{"formula": "BaPbSn2O6", "sg": "Amm2", "xc": "DFT (r2SCAN)", "remark": "without LO-TO splitting", "highest-frequency Γ mode without LO–TO splitting [cm^-1]": 706}
{"formula": "ZnSiN2", "sg": "P3m1", "xc": "DFT (PBEsol)", "remark": "without LO-TO splitting", "highest-frequency Γ mode without LO–TO splitting [cm^-1]": 1001}
{"formula": "ordered Ba0.5Ca0.5Hf0.5Zr0.5O3", "sg": "Pmmm", "xc": "MACE-MPA-0 (machine-learned potential)", "remark": "without LO-TO splitting", "highest-frequency Γ mode without LO–TO splitting [cm^-1]": 779}
{"formula": "ordered Mg0.5Hg0.5Al2O4", "sg": "F-43m", "xc": "DFT (PBEsol)", "remark": "without LO-TO splitting", "highest-frequency Γ mode without LO–TO splitting [cm^-1]": 811}
{"formula": "SiC", "sg": "P3m1", "xc": "DFT (PBE)", "remark": "without LO-TO splitting", "highest-frequency Γ mode without LO–TO splitting [cm^-1]": 888, "lab value": "SiC (3-layer polytype, F-43m): highest zone-centre phonon = 795 cm⁻¹ (Raman)"}
{"formula": "LaFeSi", "sg": "P4/nmm", "case": "-1.5% uniaxial strain along [001]", "xc": "DFT (PBEsol)", "remark": "without LO-TO splitting", "highest-frequency Γ mode without LO–TO splitting [cm^-1]": 387}
{"formula": "Al3PAs2", "sg": "I-4m2", "case": "uniaxial [100] strain of -1.5%", "xc": "DFT (PBE)", "remark": "without LO-TO splitting", "highest-frequency Γ mode without LO–TO splitting [cm^-1]": 422}
{"formula": "InAg3Li4S4", "sg": "P-43m", "xc": "DFT (LDA)", "remark": "without LO-TO splitting", "highest-frequency Γ mode without LO–TO splitting [cm^-1]": 353}
{"formula": "BiPO4", "sg": "I4_1/amd", "xc": "DFT (PBE)", "remark": "without LO-TO splitting", "highest-frequency Γ mode without LO–TO splitting [cm^-1]": 970, "lab value": "BiPO4 (P21/c): highest zone-centre phonon = 1076 cm⁻¹ (FTIR of powder)"}
{"formula": "RuFeTe4", "sg": "P2/m", "case": "uniaxial [010] strain of +2%", "xc": "MACE-MPA-0 (machine-learned potential)", "remark": "without LO-TO splitting", "highest-frequency Γ mode without LO–TO splitting [cm^-1]": 237}
{"formula": "cubic ZrN", "case": "+3% (001) biaxial strain, out-of-plane dimension fixed", "xc": "DFT (PBE)", "remark": "without LO-TO splitting", "highest-frequency Γ mode without LO–TO splitting [cm^-1]": 464}
{"formula": "Ti", "sg": "P6/mmm", "case": "at 8 GPa", "xc": "DFT (PBEsol)", "remark": "without LO-TO splitting", "highest-frequency Γ mode without LO–TO splitting [cm^-1]": 238}